First-principles data

orthorhombic TcCo₂In₈ (Cmmm); r2SCAN; elongation of the equilibrium shape 1.01; flatness of the equilibrium shape 1.042; share of the equilibrium shape on its main form of face 33 %; mean surface energy of the equilibrium shape 0.94 J/m²; formation energy of a 5 nm particle 0.176 eV per atom; sphericity of the equilibrium shape 0.95
half-Heusler LiAlSi; HSE06; calculated band gap 0.47 eV
monoclinic CuPtTe₄ (P2/m); r²SCAN+rVV10; volume 24.4 Å³ per atom
Cs2Bi2O5 (P1), (001) surface; r2SCAN (remark: may be polar); surface energy 0.27 J/m²
AgTaO3 (R-3c), (02-21) surface; r2SCAN; surface energy 1.00 J/m²
tetragonal ZrZn₂In (P4/mmm), (221) surface plane; r2SCAN; work function 4.11 eV
Sr2FePdO6 (I4/m); HSE06; calculated band gap 0.00 eV
orthorhombic HfGaGe (Cmcm), (131) surface plane; r2SCAN (remark: on (131), with the saddle 0.12 eV below the gas); barrier to splitting gaseous H2 in r2SCAN 0 eV
orthorhombic Ho₄OsTe (Pnma); r²SCAN+rVV10; volume 25.4 Å³ per atom
DyBr2Cl (C2/m); r²SCAN+rVV10 (remark: 4f moments left out); net moment of a free layer 0 μB per nm²
hexagonal TaPt₃ (P6₃/mmc), (101̄0) surface plane; r2SCAN; surface energy 2.00 J/m²
monoclinic BaMg₉In₃ (C2/m); r2SCAN; mean energy of a set of vacancies 0.71 eV
Ba3Sn2O7 (I4/mmm); r2SCAN; density 6.81 g/cm³; energy above competing phases -1 meV/atom; cohesive energy 5.26 eV/atom
trigonal Mg₃₂Nb₁₅SbO₇₂ (P3); r2SCAN; formation energy -2.96 eV per atom
triclinic Ba₂B₁₀O₁₇ (P1̄), interstitial O; r2SCAN; binding energy of one added O atom -1.22 eV; volume that one added O atom takes up 0.2 Å³; change of the cell's net moment with one O atom added 0.00 μB
hexagonal CeCuIn (P6̄2m), (112̄1) surface plane; RPBE; adsorption energy of COOH by RPBE -1.46 eV; adsorption energy of HCOO by RPBE -2.77 eV; adsorption energy of COOH less that of HCOO by RPBE 1.311 eV
trigonal CaZn₂F₆ (P3̄1m); r²SCAN+rVV10; volume 12.8 Å³ per atom
orthorhombic Cu₂MgSiSe₄ (Pmn2₁); HSE06; volume 22.3 Å³ per atom; vs experiment: volume = 21.98 Å³/atom (293 K, diffraction)
YSc3O6 (Ia-3), (111) surface; G0W0 from r²SCAN, with the vacuum from r²SCAN; ionisation energy by G0W0 7.60 eV; electron affinity by G0W0 1.36 eV
cubic Ca₃MgO₄ (Pm3̄m); HSE06; calculated least direct gap 5.02 eV
monoclinic ScSbS₃ (P2₁/m); optB86b-vdW; calculated band gap 0.75 eV
wolframite-type MgMoO4 (P2/c), interstitial Ag; r²SCAN, against HSE06's band edges; defect's donor level, below the conduction-band bottom 1.27 eV; defect's deepest level, from the nearer band edge 1.89 eV
monoclinic CoTaTe₃ (P2₁/m), (100) surface plane; r²SCAN+rVV10; work function 4.82 eV
MgTe (F-43m); G0W0 with spin-orbit coupling; calculated band gap 3.91 eV; vs experiment: band gap = 3.5 eV (quoted in the Experimental column of Table 1)